Simulation summary

According to GGA-PBEsol, hexagonal-diamond germanium ((0001)-plane biaxial strain: +2.4%) has a lattice constant a of 4.102 Å, a lattice constant c of 6.559 Å, a density of 5.047 g/cm³, a mean distance to the nearest neighbour of 2.483 Å, a shortest distance from Ge to its first shell of neighbours of 2.483 Å and a longest distance from Ge to its first shell of neighbours of 2.499 Å. When Ge (P63/mmc) is measured, a = 3.986, c = 6.577 Å (nanostructure, synchrotron X-ray diffraction). When unstrained Ge (Fd-3m) is measured, the density is 5.327 g/cm³ (298 K, given as specific gravity).